Calculated properties

At the HSE06 level, BaCN2 in R-3m, No. 166 (-1% equibiaxial strain in (0001)) shows an average volume per atom of 20.2 A^3/atom.
At the PET-OMAD-S (machine-learned potential) level, Sc2InAlN4 in R3m, No. 160 (+0.75% equibiaxial strain in (0001)) shows an average volume per atom of 10.9 A^3/atom.
According to r2SCAN-L, Al4Sb3Se in Pmm2, No. 25 has an average volume per atom of 22.6 A^3/atom.
At the r²SCAN level, theta-Al2O3 (+1% equibiaxial strain in (001)) shows an average volume per atom of 9.5 A^3/atom. Measurements on unstrained Al2O3 (C2/m) find a volume of 9.37 Å³/atom (diffraction).
According to r²SCAN, chalcopyrite AuInTe2 has an average volume per atom of 33.4 A^3/atom.
According to r2SCAN+SOC, YTaSb in P4/nmm, No. 129 has an average volume per atom of 23.2 A^3/atom.
According to HSE06, Zn4SnSe5 in I4/mmm, No. 139 has an average volume per atom of 20.6 A^3/atom.
At the PBEsol level, NbPt2 in I4/mmm, No. 139 shows an average volume per atom of 15.9 A^3/atom. As measured, NbPt2 (Immm) has a volume of 15.60 Å³/atom (diffraction).
According to rMS-RPBEl, W6GeSi in Pm-3, No. 200 has an average volume per atom of 15.0 A^3/atom.
At the WC level, AuGeP2 in I-42d, No. 122 shows an average volume per atom of 20.8 A^3/atom.
At the LDA level, Heusler Co2MnSb shows an average volume per atom of 12.5 A^3/atom.
At the SG4 level, BeZnS2 in Pmn21, No. 31 shows an average volume per atom of 16.4 A^3/atom.